Compound	Space group	System	Functional	Remark	Theoretical energy band gap [eV]	observed
SrAu2Zn intermetallic	R-3m	on the lattice of SrRh2Zn	GGA-PBEsol	-	0.00	-
Heusler ZrNi2Sn	-	-	HSE06	-	0.00	band gap = 0 eV (Heusler, a metal, no gap)
vanadium tantalum niobium carbide (VTa4NbC6)	P-3m1	-	r2SCAN+D3(BJ)-ATM	-	0.00	-
titanium orthosilicate	Cmmm	+4.5% shear strain between [010] and [001]	r²SCAN	-	1.47	-
ordered Mg0.4Zn0.6S0.8Se0.2	R3m	-	rev-vdW-DF2+U	-	1.88	-
digallium pentatelluride	I4/m	+1.5% uniaxial strain along [100]	HSE12	-	1.88	Ga2Te5 (I4/m): smallest direct gap = 1.36 eV (film, optical absorption corrected for scattering)
strontium peroxide	Cmcm	-	HSE06	-	4.40	-
WO3	Pbcm	-	GGA-PBEsol	-	1.19	WO3 (P21/c): band gap = 2.7 eV (n-type)
zirconium tungsten tin sulfide (ZrWSn2S8)	C2/m	-	HSE06	-	0.00	-
HfFeIrAl intermetallic	F-43m	-	LDA	doubtful: the gap is so narrow that the bands may be crossed or inverted	0.07	-
zirconium vanadium nitride (ZrV2N3)	R32	on the lattice of ZrNb2N3	r²SCAN	-	0.00	-
vanadium palladium selenide (VPd3Se4)	P-43m	on the lattice of VNi3Se4	HSE06	-	0.00	-
stannite copper cadmium germanium sulfide	-	-	PBE0	-	2.29	Cu2CdGeS4 (orthorhombic, Pmn21): band gap = 2.05 eV
Mo4ZnC2P	P-6m2	-	HSE06	-	0.00	-
TaZr2 intermetallic	Cmmm	on the lattice of TaNb2	HSE06	-	0.00	-
thallium(I) orthovanadate	Imm2	-	LDA	-	2.12	-
ScSb2Se2S2Br	C2/m	-	r2SCAN+D3(BJ)	-	1.50	-
magnesium zinc oxide (Mg5ZnO6)	P-3m1	-	DD-r2SCANH	-	7.16	-
strontium lead telluride (Sr4PbTe5)	I4/m	-	HSE06	-	2.38	-
Cd4SeTe3	Pmm2	-	LDA+U	-	0.44	-
Ta4NiIr7	C2/m	+1% biaxial strain in the (001) plane	optB86b-vdW	-	0.00	-
CsK3H4	I4/mmm	+2.4% biaxial strain in the (001) plane	HSE06	-	3.62	-
CuAl3As2Te2	P-4m2	on the lattice of CuGa3As2Te2	HSE06	-	1.60	-
Cd3Hg2Se5	R3m	-	HSE12	-	0.96	-